First-principles data

At the HSEsol level, cubic CoRu₂Si [F4̄3m] (remark: without LO-TO splitting) shows a highest zone-center phonon frequency of 277 cm-1.

According to DFT (r2SCAN), Pu [Fddd] (+3.6% biaxial strain in the (010) plane, other dimensions held) (remark: doubtful; without LO-TO splitting) has a highest zone-center phonon frequency of 159 cm-1.

According to DFT-PBEsol, monoclinic ordered Cs₁.₅Na₀.₅AuSb [Pm] (remark: without LO-TO splitting) has a highest zone-center phonon frequency of 183 cm-1.

At the PET-OMat-S (machine-learned potential) level, rhombohedral CuPt₃Ge₆ [R3̄m] (remark: without LO-TO splitting) shows a highest zone-center phonon frequency of 246 cm-1.

According to PET-MAD-S 1.6 (machine-learned potential), MgAu5Hg2 [I4/mmm] (remark: without LO-TO splitting) has a highest zone-center phonon frequency of 222 cm-1.

At the PET-OMat-S (machine-learned potential) level, Y4GaInN6 [C2/m] (remark: without LO-TO splitting) shows a highest zone-center phonon frequency of 565 cm-1.

At the EAM (force field) level, tetragonal Ni₂AgCu₅ [I4/mmm] (remark: without LO-TO splitting) shows a highest zone-center phonon frequency of 266 cm-1.

At the PET-OMat-S (machine-learned potential) level, tetragonal FeCuSb [P4/nmm] (remark: without LO-TO splitting) shows a highest zone-center phonon frequency of 237 cm-1.

At the hybrid DFT (HSE06) level, rhombohedral Ni₃IrTi₄ [R3̄m] (remark: without LO-TO splitting) shows a highest zone-center phonon frequency of 280 cm-1.

According to MACE-MPA-0 (machine-learned potential), tetragonal Ni₅Rh₃ [I4̄m2] (remark: without LO-TO splitting) has a highest zone-center phonon frequency of 223 cm-1.

According to SevenNet-l3i5 (machine-learned potential), orthorhombic BiLa₂AsO₄Te₂ [Amm2] (remark: without LO-TO splitting) has a highest zone-center phonon frequency of 492 cm-1.

At the SevenNet-0 (machine-learned potential) level, monoclinic CuIrWTi [Pm] (remark: doubtful: it relaxed to a cell whose proportions differ from the given one's by over 8%; without LO-TO splitting) shows a highest zone-center phonon frequency of 261 cm-1.

At the BEEF-vdW level, AlB2-type CrB2 [P6/mmm] (remark: doubtful; without LO-TO splitting) shows a highest zone-center phonon frequency of 922 cm-1.

At the DFT-PBEsol level, Al2SnS [I-42d] (remark: without LO-TO splitting) shows a highest zone-center phonon frequency of 339 cm-1.

At the DFT-PBEsol level, cubic SrTiO3 [Pm-3m] (+1.2% biaxial strain in the (111) plane) (remark: without LO-TO splitting) shows a highest zone-center phonon frequency of 522 cm-1. Experimentally, unstrained SrTiO3 (cubic perovskite, Pm-3m) has a highest zone-centre phonon of 546 cm⁻¹ (earlier experimental reports).

According to PET-OMat-S (machine-learned potential), CoAu7 [Fm-3m] (remark: not the ground state; without LO-TO splitting) has a highest zone-center phonon frequency of 153 cm-1.

At the r2SCAN+D3(BJ) level, triclinic C₁₄H₁₆Ag₂N₆O₈ [P1̄] (at 2 GPa) (remark: without LO-TO splitting) shows a highest zone-center phonon frequency of 3242 cm-1.

At the MACE-MPA-0 (machine-learned potential) level, orthorhombic Sn₃Pd₂Cu₆Sb [Pmm2] (remark: without LO-TO splitting) shows a highest zone-center phonon frequency of 231 cm-1.

At the DFT-PBEsol level, BaRh3Cd2 [P6/mmm] (remark: without LO-TO splitting) shows a highest zone-center phonon frequency of 239 cm-1.

According to DFT-PBEsol, orthorhombic Zr₃CdSe [Cmcm] (remark: without LO-TO splitting) has a highest zone-center phonon frequency of 326 cm-1.

At the SevenNet-0 (machine-learned potential) level, trigonal ordered Ti₀.₅Hf₀.₅Mn₂ [P3̄m1] (remark: without LO-TO splitting) shows a highest zone-center phonon frequency of 265 cm-1.

According to DFT-PBEsol, monoclinic ordered AgInS₀.₅Te₁.₅ [C2] (remark: without LO-TO splitting) has a highest zone-center phonon frequency of 277 cm-1.

At the PET-OMat-S (machine-learned potential) level, cubic NbFeF₆ [Fm3̄m] (remark: without LO-TO splitting) shows a highest zone-center phonon frequency of 623 cm-1.

At the PET-OMat-S (machine-learned potential) level, RhC6N6H3 [P-31m] (remark: without LO-TO splitting) shows a highest zone-center phonon frequency of 2309 cm-1.